Simulation summary

CdSiCl6 (R-3) was studied in SG4, where its static dielectric constant equals 12.
Within GGA-PBEsol, Ga2AlPAs2 (P3m1) is found to have a lowest optical phonon at the zone centre (negative if imaginary) of 55.81 cm⁻¹.
Measurements on unstrained KTaO3 (Pm-3m) find an electronic permittivity of 4.592 and a refractive index of 2.2256 (single crystal, at 633 nm, refractive index at 1539 nm). KTaO3 (Pm-3m) (+1.8% shear strain between [001] and [110]) was studied in GGA-PBEsol, where its mean electronic relative permittivity equals 5.462 and its long-wavelength refractive index (mean over directions) equals 2.337.
Within PET-MAD-S 1.6 (machine-learned potential), Mg4LaY (F-43m) (biaxially strained by -4.5% in the (110) plane, cell otherwise fixed) (remark: without LO-TO splitting) is found to have a highest zone-center phonon frequency of 363 cm-1.
Within GGA-PBEsol, Al4Pb (I4/m) is found to have a lowest optical phonon at the zone centre (negative if imaginary) of 94.28 cm⁻¹.
Within r²SCAN, Mg3STe2 (P-3m1) (under biaxial strain of +1% in the (10-10) plane) is found to have a volume of 24 Å³/atom.
CoTeI (Pmmn) ([100] axis strained uniaxially by +2.4%) was studied in LDA (remark: without LO-TO splitting), where its highest zone-center phonon frequency equals 249 cm-1.
Within PBEsol+DMFT, CsRhTe2 (R-3m) is found to have a calculated band gap of 0.9 eV.
Within SG4, SnGe2Si5 (P-42m) is found to have a calculated band gap of 0.0 eV.
GaAl3N3P (Cm) (biaxially strained by +3% in the (010) plane, cell otherwise fixed) was studied in HISS (remark: doubtful), where its calculated smallest direct gap equals 0.687 eV.
Li3Lu2ScPt3Ge3 (Imm2) was studied in r²SCAN+SOC (remark: doubtful: it includes the strain energy of another functional's geometry), where its formation energy equals -0.9 eV/atom.
Within GGA-PBEsol, NaLiSO4 (I-4) is found to have an elastic constant C33 of 46.01 GPa, an elastic constant C44 of 14.47 GPa, a Poisson's ratio (Hill average) of 0.342, a longitudinal speed of sound in a polycrystal of 5.012 km/s, a transverse speed of sound in a polycrystal of 2.456 km/s and an elastic Debye temperature of 343.7 K.
HfTiAu2 (P4mm) (-2.25% biaxial strain in the (001) plane) was studied in GGA-PBEsol, where its volume equals 17 Å³/atom.
Within HSE, YVN2 (R-3m) is found to have an elastic constant C13 of 118.7 GPa, an elastic constant C33 of 488.4 GPa, an elastic constant C44 of 175.5 GPa, a Poisson's ratio (Hill average) of 0.217, a longitudinal speed of sound in a polycrystal of 8.119 km/s and a transverse speed of sound in a polycrystal of 4.880 km/s.
Hf2ZrSe4Te2 (P3m1) (under 3 GPa) was studied in rVV10, where its calculated band gap equals 0.0 eV.
InGa3Sb3As (Pm) was studied in PBEsol+D3(BJ) (remark: doubtful: it includes the strain energy of another functional's geometry), where its formation energy equals -0.1 eV/atom.
AlZr3 (Pmm2) (on the lattice of MgZr3) was studied in r²SCAN, where its density of states within about 0.2 eV of the Fermi level equals 0.986 states/eV per atom, its mean Fermi velocity equals 2.448 10⁵ m/s, its Drude plasma energy (mean over directions) equals 3.179 eV and its resistivity times mean free path, ρλ (mean over directions) equals 14.82 10⁻¹⁶ Ω m².
Within evGW0@PBEsol, LaPbSbO6 (P312) (at 15 GPa) is found to have a calculated band gap of 4.2 eV.
Ta2NbMn3Co3Ga3 (Imm2) was studied in MACE-MPA-0 (machine-learned potential), where its formation energy equals -0.3 eV/atom.
HgCdS2 (P3m1) (in the HgZnS2 lattice) was studied in GGA-PBEsol, where its calculated smallest direct gap equals 0.328 eV.
LiCdPTe4 (I-4) was studied in GGA-PBEsol (remark: doubtful), where its mean electronic relative permittivity equals 8.976 and its long-wavelength refractive index (mean over directions) equals 2.996.
TaBiO5 (P4/n) was studied in r²SCAN, where its formation energy equals -1.8 eV/atom.
Within r²SCAN, WRuCo2 (P4/mmm) (remark: without LO-TO splitting) is found to have a highest zone-center phonon frequency of 259 cm-1.
Ga2BAlN3Sb (Pm) (in the Ga2BAlN3As lattice) was studied in r²SCAN (remark: without LO-TO splitting), where its highest zone-center phonon frequency equals 945 cm-1.
Within PBEsol+SOC, Sr2LiSi (Amm2) is found to have a density of states within about 0.2 eV of the Fermi level of 0.745 states/eV per atom and a mean Fermi velocity of 2.647 10⁵ m/s.
Co4Pt (Immm) was studied in r²SCAN, where its net magnetic moment equals 1.6 μB/atom.
Measurements on Ga0.2In0.8As (alloy, F-43m) find a band gap of 0.51 eV (film, 300 K, direct, epitaxial single crystal on (100) GaAs, n = 1e17 to 1e18 cm-3, electroreflectance). In4GaAs5 (Imm2) ([100] axis strained uniaxially by -3%) was studied in HSE12s, where its calculated band gap equals 0.5 eV.
Within GFN1-xTB (tight binding), WMo3Se8 (P-6m2) (remark: doubtful: it relaxed to a cell whose proportions differ from the given one's by over 8%) is found to have a lowest optical phonon at the zone centre (negative if imaginary) of 11.23 cm⁻¹.
Within HSE, CuInGa4O8 (F-43m) (remark: doubtful) is found to have a calculated band gap of 0.4 eV.
CuScCl4 (I-4) was studied in DSH, where its calculated smallest direct gap equals 6.608 eV.
LiBiOSe (P4/nmm) (-2.25% biaxial strain in the (001) plane) was studied in GGA-PBEsol, where its static dielectric constant equals 39.
Ir2AgAuSn8 (I4/mmm) was studied in LDA (remark: doubtful: it includes the strain energy of another functional's geometry), where its energy of mixing from IrAuSn4 and IrAgSn4 in the P4/mmm structure equals 0.597 meV/atom.